First-principles data

We ran r2SCAN on Nb3Co3Ir2 (Pmmm) and found that its computed band gap in the presence of spin-orbit coupling is 0.00 eV.
We ran r2SCAN on Pd3Pt3Ti2 (No. 194) and found that its computed band gap in the presence of spin-orbit coupling is 0.00 eV.
We ran r2SCAN on AuIrZn2 (No. 65) and found that its computed band gap in the presence of spin-orbit coupling is 0.00 eV.
We ran HSE06 on GeTeZr (No. 129) and found that its computed band gap in the presence of spin-orbit coupling is 0.00 eV. Experimentally, it has a band gap of 0 eV (tetragonal ZrSiS-type (PbFCl-type), metallic, no gap).
We ran r2SCAN on CuIr3Sn4Sr2 (No. 115) and found that its computed band gap in the presence of spin-orbit coupling is 0.00 eV.
We ran r2SCAN on AuPtZn2 (No. 65) and found that its computed band gap in the presence of spin-orbit coupling is 0.00 eV.
We ran r2SCAN on Ge2Pt2Sn (No. 12) and found that its computed band gap in the presence of spin-orbit coupling is 0.00 eV.
When ordered Y3IrTe1.5Se0.5 (No. 12) is calculated with HSE06, the computed band gap in the presence of spin-orbit coupling is 0.00 eV.